DFT results

Crystal; Space group; Theory; Volume per atom [Å³/atom]; experimental value
tetragonal stannous fluoride; -; DFT-PBEsol; 17.5; SnF2 (P212121): volume = 18.11 Å³/atom (diffraction)
HfO8SiTi2; Pm, No. 6; MACE-MPA-0 (machine-learned potential); 10.5; -